Simulation summary

Crystal	Symmetry	System	Method	Result	measured
CaRuFeP<sub>2</sub> (calcium ruthenium iron phosphide)	I-4m2, tetragonal	-	vdW-DF2	average volume per atom 17.3 Å^3/atom	-
intermetallic Pt<sub>3</sub>Zn<sub>7</sub>	Amm2, orthorhombic	-	DFT-r2SCAN	average volume per atom 14.3 Å^3/atom	-
MgLuNi4	F-43m	-	DFT-PBEsol	formation energy -0.41 eV/atom	-
intermetallic PdSn	Pnma, orthorhombic	uniaxial strain ε = -0.75% along [100]	DFT-PBEsol	average volume per atom 18.9 Å^3/atom	unstrained PdSn (Pnma): volume = 18.74 Å³/atom (diffraction)